First-principles data

[r2SCAN+D3(BJ)] AlGaS₃ [R32]: volume = 17.5 Å³ per atom
[GFN1-xTB (tight binding)] AlB5P5As [Pm], +1% uniaxial strain along [010]: volume = 13.7 Å³ per atom
[mBEEF] Al₄PtSi [P4/mmm]: volume = 17.1 Å³ per atom
[LAK] C₃NbVW [Amm2]: volume = 10.7 Å³ per atom
[DFT-PBEsol] Ag₂C₃CuN₃S₃ [Cm]: volume = 19.8 Å³ per atom
[r2SCAN+D3(BJ)-ATM] AsP₅ [Cm]: volume = 20.7 Å³ per atom
[DFT (LDA)] Ta₃W [Cmmm]: volume = 16.7 Å³ per atom
[BEEF-vdW] PbSi₂Sn₃ [Imm2], +1.2% equibiaxial strain in (100): volume = 32.9 Å³ per atom
[DFT-PBEsol] Co₃Cu₂W [P4/mmm]: volume = 11.5 Å³ per atom
[SevenNet-0+D3(BJ) (machine-learned potential)] BiGaO3 [Cm], at 6 GPa: volume = 12.3 Å³ per atom
[PET-OMAD-S (machine-learned potential)] ordered Cd₀.₅Zn₀.₅Rh [Fm3̄m]: volume = 14.6 Å³ per atom
[DFT-PBEsol] Ge2Sn4SiC [Amm2], +1.6% uniaxial strain along [100]: volume = 24.9 Å³ per atom
[DFT-PBEsol] ZnLuGaSe2STe [P1]: volume = 26.1 Å³ per atom
[HSEsol] As₂AuBa₂Cu [Amm2]: volume = 25.6 Å³ per atom
[rVV10] ClISn [Pnma]: volume = 31.9 Å³ per atom
[MACE-MPA-0 (machine-learned potential)] BaTiO3 [Amm2]: volume = 13.5 Å³ per atom [observed: volume 12.85 Å³/atom (diffraction)]
[PET-MAD-S 1.6 (machine-learned potential)] AlN₂RuTi₄ [P6̄m2]: volume = 12.7 Å³ per atom
[TM] AuPd₃ [Cmmm]: volume = 15.3 Å³ per atom
[DFT (LDA)] AgMgPtZr [F4̄3m]: volume = 17.2 Å³ per atom
[PET-OMAD-S (machine-learned potential)] Ir₂MoTi₃ [Cmmm]: volume = 14.7 Å³ per atom
[DFT-HSE06] Ag₂B [P3̄m1]: volume = 14.3 Å³ per atom
[DFT-HSE06] V2Al [Cmcm], at 3 GPa: volume = 13.5 Å³ per atom
[r2SCANh] ordered HgSe₀.₅S₀.₅ [Cmmm]: volume = 28.9 Å³ per atom
[DFT-PBEsol] ordered NaIn₀.₅Ga₀.₅H₂ [Amm2]: volume = 15.8 Å³ per atom